First-principles data

HSE06 gives Sr6Cd2As2S5 (R-3m) a computed direct gap Eg^dir of 1.94 eV.
Experiment gives AgSbO3 (Fd-3m) an optical gap of 2.3 eV (at room temperature, by spectroscopic ellipsometry, on a polished pressed pellet). Experiment gives AgSbO3 (phase not stated) a band gap of 2.58 eV. SCAN predicts that AgSbO3 (C2/m) has a computed direct gap Eg^dir of 0.47 eV and a computed band gap including spin-orbit coupling of 0.43 eV.